Calculated properties

With SevenNet-0 (machine-learned potential), we obtain for GeSi₂ (P3̄m1) (under biaxial strain of +2% in the (0001) plane) (remark: without LO-TO splitting) a highest Γ-point phonon frequency of 390 cm^-1.
Calculations on defect chalcopyrite CdGa2Se4 (I-4) with PBEsol (remark: without LO-TO splitting) yield a highest Γ-point phonon frequency of 253 cm^-1. Measurements on it find a highest zone-centre phonon of 257 cm⁻¹ (single crystal, room-temperature Raman).
With MACE-MPA-0 (machine-learned potential), we obtain for ordered W₀.₅Mo₀.₅Ge₀.₇₅Si₁.₂₅ (Amm2) (remark: without LO-TO splitting) a highest Γ-point phonon frequency of 380 cm^-1.
With PBEsol, we obtain for SnO₂ (P4₂/nmc) (remark: doubtful; without LO-TO splitting) a highest Γ-point phonon frequency of 703 cm^-1. In experiments on SnO2 (rutile, P42/mnm), the highest zone-centre phonon is 779.2 cm⁻¹ (powder, Raman).